{"formula": "MnCuGa", "sg": "P63/mmc", "case": "(10-12) surface", "xc": "r2SCAN", "γ_surf [J/m^2]": 1.3}
{"formula": "Pb2Co", "sg": "I4/mcm", "case": "no spin", "xc": "r2SCAN", "crystallographic density Dx [g/cm^3]": 12.69, "energy of cohesion [eV per atom]": 3.04, "density of states at the Fermi level [per eV per atom]": 0.671}
{"formula": "Ga3Co4Ge", "sg": "R3", "xc": "PBEsol+DMFT at 600 K with a fixed double counting, paramagnetic", "band gap of the paramagnetic state from DMFT [eV]": 0.0, "m*/m_DFT from DMFT": 1.60, "coefficient of the T-linear electronic heat capacity per formula unit in DMFT [mJ/(mol K²)]": 31.9, "largest equal-time local moment along one axis in DMFT [Bohr magnetons]": 1.41, "largest screened local moment along one axis from paramagnetic DMFT [Bohr magnetons]": 0.34}
{"formula": "zinc-blende InP", "sg": "F-43m", "xc": "r2SCAN", "average volume per atom [Å³/atom]": 26, "observed": "volume 25.27 Å³/atom (diffraction)"}
{"formula": "monoclinic gallium monotelluride", "xc": "r2SCAN+rVV10", "average volume per atom [Å³/atom]": 30, "observed": "volume 29.94 Å³/atom (diffraction)"}
{"formula": "Cu2TeS", "sg": "P-4m2", "case": "(111) surface", "xc": "r2SCAN", "γ_surf [J/m^2]": 0.5}
{"formula": "inverse perovskite InLa3N", "xc": "r2SCAN", "shear modulus [GPa]": 45, "tensile modulus [GPa]": 112}
{"formula": "V25O32", "sg": "P1", "xc": "r2SCAN+U", "bulk modulus B [GPa]": 178}
{"formula": "Na4LiF5", "sg": "Immm", "xc": "r2SCAN", "shear modulus [GPa]": 36, "tensile modulus [GPa]": 90}
{"formula": "GaAuEu", "sg": "Pnma", "xc": "r2SCAN", "bulk modulus B [GPa]": 66}
{"formula": "Zn3HgSe4", "sg": "I-42m", "xc": "HSE06", "tensile modulus [GPa]": 66.4, "shear modulus [GPa]": 25, "K0 [GPa]": 59}
{"formula": "Au2Rb6Se", "sg": "Immm", "case": "(114) surface", "xc": "r2SCAN+rVV10", "electron work function [eV]": 1.9}
{"formula": "ZrSiO4", "sg": "I41/amd", "xc": "HSE06", "calculated lowest direct bandgap [eV]": 6.73, "calculated Eg^SOC [eV]": 6.45, "observed": "band gap 6.5 eV (body-centred tetragonal, approximate)"}
{"formula": "NiLaCl", "sg": "R-3m", "xc": "r2SCAN+rVV10", "crystallographic density Dx [g/cm^3]": 5.21, "E_compound − E_competing phases [meV per atom]": 44, "energy of cohesion [eV per atom]": 4.86}
{"formula": "terbium sesquiselenide", "sg": "Pnma", "xc": "a photovoltaic cell's simulation (drift-diffusion, with HSE06's gap and AMSET on r2SCAN's bands)", "photovoltaic efficiency η in sunlight [%]": 1.91, "fill factor under solar illumination [%]": 48, "Jsc/Pin under sunlight [mA/W]": 246, "Voc (solar illumination) [V]": 0.16}
{"formula": "V2TiO4", "sg": "P-1", "xc": "r2SCAN+U", "crystallographic density Dx [g/cm^3]": 4.75, "E_compound − E_competing phases [meV per atom]": 51}